| crystal | space group | case | functional | remark | electron effective mass m* [mₑ] | measured |
|---|---|---|---|---|---|---|
| Sc3GaO6 | R3 | -3% biaxial strain in the (11-20) plane | vdW-DF | - | 1.94 | - |
| PbGe2Te2Se | P1 | - | DFT-PBEsol | - | 0.27 | - |
| β-NaFeO2-type ZnGeN2 | - | under biaxial strain of +1.2% in the (010) plane | DFT-PBE | - | 0.16 | - |
| NaAuRe2O8 | I-4 | at 6 GPa | DFT-PBE | - | 0.78 | - |
| Ge3Si3N8 | C2 | under biaxial strain of +1.2% in the (010) plane | DFT-PBE | - | 0.33 | - |
| SnSi5C6 | P3m1 | under biaxial strain of -3.6% in the (10-10) plane | GFN1-xTB (tight binding) | - | 0.77 | - |
| GaInCu2O4 | P2/m | -1% [100] uniaxial strain | DFT-r2SCAN | - | 0.50 | - |
| AlIn2N3 | P3m1 | under biaxial strain of -1% in the (0001) plane | PBEsol+D3 | - | 0.08 | - |
| Sn2ZrHfS8 | P3m1 | under biaxial strain of +1.6% in the (0001) plane | DFT (LDA) | - | 0.59 | - |
| Mo2W2S3Te5 | Pm | +0.75% [100] uniaxial strain | DFT (LDA) | - | 0.66 | - |
| antifluorite Li2Te | Fm-3m | at 2 GPa | DFT-r2SCAN | - | 0.34 | - |
| Cu4In3ScO8 | P2/m | - | DFT-PBEsol | - | 0.51 | - |
| GeSi2O6 | C2 | -0.8% [001] uniaxial strain | DFT (LDA) | - | 0.59 | - |
| Al5GaSb6 | Cm | - | DFT-PBEsol | - | 0.10 | - |
| MgSb2TiS6 | R3 | - | DFT-PBEsol | - | 1.21 | - |
| Al2Ga2ScN5 | R3m | at 5 gigapascals | DFT-PBEsol | - | 0.25 | - |
| pyrite-type MgTe2 | Pa-3 | - | WC | - | 0.41 | - |
| CSi2N4 | P2_1/m | - | GFN1-xTB (tight binding) | - | 0.86 | - |
| vacancy-ordered double perovskite PtCs2Cl6 | - | under biaxial strain of +1.5% in the (001) plane | GLLB-SC | doubtful | 1.03 | - |
| SnZrPb2O6 | Amm2 | ε_biax = +2% in the (001) plane, all other strains zero | DFT-PBE | - | 0.35 | - |
| cubic SnBaO3 | Pm-3m | +0.5% [001] uniaxial strain | DFT-r2SCAN | - | 0.19 | SnBaO3 (cubic perovskite, Pm-3m): electron mass 0.19 m_e (doped, film, 300 K, FTIR free carrier absorption with Hall carrier concentration) |
| Cd3BeS2Se2 | P3m1 | ε_biax = +1% in the (11-20) plane, all other strains zero | GLLB-SC | - | 0.17 | - |
| SnSi3C4 | P-43m | under biaxial strain of -0.5% in the (111) plane | GFN1-xTB (tight binding) | - | 0.51 | - |
| Al2BiLaO6 | Imm2 | - | DFT-PBEsol | - | 0.35 | - |